Q: What does MGGAC give for CaAgSb [P63mc]?
A: The hole eff. mass (directional harmonic avg.) is 0.201 mₑ.
In experiments on CaAgSb (Pnma), the hole mass is 0.5 m_e (polycrystal, 323 K, Seebeck and Hall data).

Task: estimate the PBEsol result for tetragonal trilithium niobate [I-42m, No. 121] (remark: doubtful).
Answer: hole eff. mass (directional harmonic avg.) 2.193 mₑ

Task: estimate the PBEsol result for trigonal Au<sub>3</sub>RbTe<sub>2</sub> [P-3m1, No. 164].
Answer: hole eff. mass (directional harmonic avg.) 0.346 mₑ, Voigt–Reuss–Hill shear modulus 6.50 GPa, Young's modulus (Voigt–Reuss–Hill average) 16.82 GPa, C11 28.68 GPa and C12 11.18 GPa

Q: What does PBEsol give for orthorhombic KRbSe<sub>2</sub>Zn [Ima2, No. 46] (remark: doubtful)?
A: The hole eff. mass (directional harmonic avg.) is 1.627 mₑ.

Q: What does rMGGAC give for orthorhombic Al<sub>4</sub>BaS<sub>4</sub>Se<sub>4</sub>Sr [C222, No. 21]?
A: The hole eff. mass (directional harmonic avg.) is 0.899 mₑ.

Task: estimate the r²SCAN result for rhombohedral Ge<sub>5</sub>S<sub>2</sub>Se<sub>2</sub>Te [R3m, No. 160].
Answer: hole eff. mass (directional harmonic avg.) 0.465 mₑ

Task: estimate the PBEsol result for Li2B2ZrO6 [R-3m].
Answer: hole eff. mass (directional harmonic avg.) 1.680 mₑ

Task: estimate the optB88-vdW result for ZrSeS4 [P2/m] (remark: doubtful).
Answer: hole eff. mass (directional harmonic avg.) 0.399 mₑ